* ScGaN$_2$ (scandium gallium nitride) (space group No. 8), (010)-oriented surface, slab thickness = 5.1 Å: HISS calculated direct gap E$_g$,dir 3.057 eV
* KBiTe$_2$ (potassium bismuth telluride) (space group No. 166), (11-20)-oriented surface, slab thickness = 9.0 Å: r2SCAN+D4 calculated direct gap E$_g$,dir 1.635 eV
* SrIn$_2$SnO$_6$ (strontium indium tin oxide) (space group No. 148): HISS+SOC calculated direct gap E$_g$,dir 4.884 eV
* CdZn$_3$Se$_2$Te$_2$ (space group No. 156), (11-20)-oriented surface, slab thickness = 10.5 Å: HSE calculated direct gap E$_g$,dir 2.232 eV
* K2TlBr3 (space group Immm), (001) surface, 13.9 Å film: HSE12 calculated direct gap E$_g$,dir 4.798 eV
* InSbSe$_3$ (space group No. 62): HSE calculated direct gap E$_g$,dir 1.696 eV [lab value: band gap = 0.92 eV (optical measurement)]
* elemental tin (Sn) (space group No. 194), (0001)-oriented surface, 3.8 Å film with H-terminated surfaces: r²SCAN calculated direct gap E$_g$,dir 0.889 eV [lab value: bulk Sn (α, Fd-3m): band gap = 0.0 eV (0 K)]
* SnS2 (space group R-3m): HSE06+D3 calculated direct gap E$_g$,dir 2.633 eV, reciprocal of the direction-averaged inverse hole effective mass 0.806 m₀ [lab value: SnS2 (CdI2 type, P-3m1): smallest direct gap = 2.88 eV (single crystal, forbidden direct transitions, optical absorption)]